Calculated properties

crystal, space group, case, theory, remark, result, expt.
Al2Cu, No. 164, "(10-10) face, d_slab = 12.5 Å", PBE, -, ⟨dNN⟩ 2.514 Å; film thickness measured between the outermost atomic centers 11.14 Å; shortest interatomic distance 2.484 Å, -
face-centered cubic palladium, -, -, EAM (force field), -, cell volume per atom 14.7 A^3/atom, volume = 14.71 Å³/atom (diffraction)
Mg3CdZn2Se6, No. 156, "neutral magnesium-on-zinc antisite (site 2 of 2), 36 atoms/cell", optB88-vdW, -, calculated largest Eg near the Fermi energy 1.521 eV; calculated HOMO-LUMO energy gap ΔEHL 1.521 eV, -
KIn3, No. 225, -, PBEsol, doubtful, density of states N(E) averaged over approximately EF ± 0.2 eV 0.204 states/eV per atom; mean carrier speed at the Fermi energy 7.105 10⁵ m/s, -
aluminium tantalate (AlTaO4), No. 13, "(001) face, d_slab = 7.3 Å", HSE06@PBE, -, calculated bandgap energy 4.86 eV, -
AlInGa6Sb8, No. 216, -, PBE, -, enthalpy of formation -0.15 eV/atom, -
TiTaN2, P-3m1, -, PET-OMat-S (machine-learned potential), -, enthalpy of formation -1.24 eV/atom, -
Hf2TiN3, Immm, "(001) surface, 14.0 Å film", rev-vdW-DF2, doubtful: it includes the strain energy of another functional's geometry, surface energy 3.23 J/m², -